Calculated properties

## Hf2Se3Te in Cm, at 4 GPa
rVV10 results
volume: 25 A^3/atom

## Ti4RuPd in P4/mmm
BEEF-vdW results
volume: 16 A^3/atom

## tetragonal copper germanide (Cu$_{3}$Ge) in I4/mmm
WC results
volume: 12 A^3/atom

## monoclinic Al$_{4}$GaInTe$_{6}$ in Cm
r2SCAN+D4 results
volume: 33 A^3/atom

## Ti2Pt2S3Se5 in Pm
HSE06+D3(BJ) results
volume: 19 A^3/atom

## In4S4TeSe in Imm2
PET-OMAD-S (machine-learned potential) results
volume: 31 A^3/atom

## monoclinic Ag$_{3}$BiCd$_{2}$O$_{6}$ in C2/m
mBEEF results
volume: 16 A^3/atom

## tetragonal LuSbTe in I4/mmm
GGA-PBEsol results
volume: 26 A^3/atom

## orthorhombic CoNi in Fddd
GGA-PBEsol results
remark: doubtful: it relaxed to a cell whose proportions differ from the given one's by over 8%
volume: 10 A^3/atom

## Al3Ga2P3Se3 in Pmm2
GGA-PBEsol results
volume: 22 A^3/atom

## tetragonal Mg$_{2}$N$_{2}$Zn in I4/mmm, under uniaxial strain of -2% in the [100] direction
vdW-DF-C09 results
volume: 12 A^3/atom

## cubic Fe$_{4}$ScTi in F-43m
SOGGA results
remark: doubtful
volume: 13 A^3/atom

## rhombohedral MgSe$_{4}$Zn$_{3}$ in R3m
vdW-DF3-opt2 results
volume: 23 A^3/atom

## orthorhombic indium arsenate (InAsO$_{4}$) in Cmcm
MS-PBEl results
volume: 14 A^3/atom

## trigonal Ag$_{2}$Cu$_{3}$Ni in P-3m1, under uniaxial strain of +2% in the [0001] direction
r²SCAN results
volume: 13 A^3/atom

## hexagonal Mg$_{2}$TiZn$_{6}$ in P6/mmm
r²SCAN results
volume: 16 A^3/atom

## chalcopyrite BCuSe$_{2}$ in I-42d, under biaxial strain of -4.5% in the (100) plane
DFT-LDA results
volume: 15 A^3/atom

## rhombohedral CrI$_{6}$Na$_{2}$Sn in R3
DFT-LDA results
volume: 34 A^3/atom

## cubic RhRuZr$_{2}$ in Fm-3m
PET-OMat-S (machine-learned potential) results
volume: 18 A^3/atom

## Ba2AuAl2 in R-3m
HSE12 results
volume: 36 A^3/atom

## rhombohedral O$_{6}$SiSnZn$_{2}$ in R3
CHGNet 0.3.0+D3(BJ) (machine-learned potential) results
volume: 10 A^3/atom

## tetragonal Al$_{2}$InSb$_{4}$Sc in I-4
HISS results
volume: 32 A^3/atom

## ScPt2Zn in I4/mmm, -0.75% uniaxial strain along [100]
MACE-MPA-0 (machine-learned potential) results
volume: 16 A^3/atom

## antifluorite sodium oxide
PET-OMAD-S (machine-learned potential) results
volume: 14 A^3/atom
experimental value: volume 14.25 Å³/atom (diffraction)

## orthorhombic CdMgZn in Imma
mBEEF results
volume: 19 A^3/atom

## cubic Na$_{6}$OTe$_{2}$ in Fm-3m
SevenNet-l3i5 (machine-learned potential) results
volume: 25 A^3/atom

## tetragonal CdSe$_{2}$Sn in P4/mmm
r²SCAN results
volume: 25 A^3/atom

## trigonal HfO$_{9}$Sr$_{3}$Ti$_{2}$ in P-3m1
MACE-MPA-0 (machine-learned potential) results
volume: 13 A^3/atom

## cubic BiHfRh in F-43m
r2SCAN+rVV10 results
volume: 21 A^3/atom

## trigonal GeI$_{6}$SbTl in P312
vdW-DF2 results
volume: 46 A^3/atom

## trigonal Bi$_{2}$CeLi$_{3}$ in P-3m1, under biaxial strain of +1.5% in the (10-10) plane
r²SCAN results
volume: 25 A^3/atom
experimental value: unstrained Bi2CeLi3 (P-3m1): volume 23.63 Å³/atom (200 K, diffraction)

## tetragonal silver aluminium selenide (AgAlSe$_{2}$) in P4$_{2}$/m
r²SCAN results
volume: 30 A^3/atom
experimental value: AgAlSe2 (I-42d): volume 23.83 Å³/atom (diffraction)